Calculated properties

crystal & symmetry & system & functional & remark & result & experimental value \\
\hline
Fe2AsCl & - & sheet & HSE06 hybrid DFT & - & net magnetic moment μ 1.5 μB/atom & - \\
Al1 Co1 Cu1 Ti1 & Pmm2 & - & optB86b-vdW & - & mean density of states in a window of roughly ±0.2 eV centred on E_F 0.770 states/eV per atom; average band velocity magnitude at E_F 3.095 10⁵ m/s & - \\
In2 Lu1 O6 Sc1 & I4̄2m & - & r2SCAN meta-GGA & - & conduction-band effective mass 1.13 mₑ & - \\
NaCl-type rubidium hydride & - & - & PBE+D3(BJ) & - & V/N 26 Å³/atom & volume = 27.35 Å³/atom (298 K, diffraction) \\
TiGeO4 & Cmmm & -1% biaxial strain in the (100) plane & DFT (PBE) & doubtful & direction-averaged optical dielectric constant 5.948 & - \\
B4 Co1 Fe2 Ni1 & Pm & shear strain of +1.2% between the [100] and [010] directions & DFT (PBEsol) & - & mean NN distance 1.945 Å; minimum distance from Co to its nearest neighbors 2.079 Å; first-shell Co bond distance (max.) 2.128 Å & - \\
HgZnSb & P4/nmm & - & r2SCAN meta-GGA & - & density ρ 8.274 g/cc; mean NN distance 2.900 Å; a-axis length 3.868 Å; average of the 9 shortest interatomic distances from the Hg site 3.487 Å & - \\
molybdic anhydride (MoO₃) & Cmcm & uniaxial [001] strain of +2.4%, laterally clamped & rev-vdW-DF2 & - & E_strain 6.141 meV/atom; uniaxial normal stress (compression negative) 6.861 GPa & - \\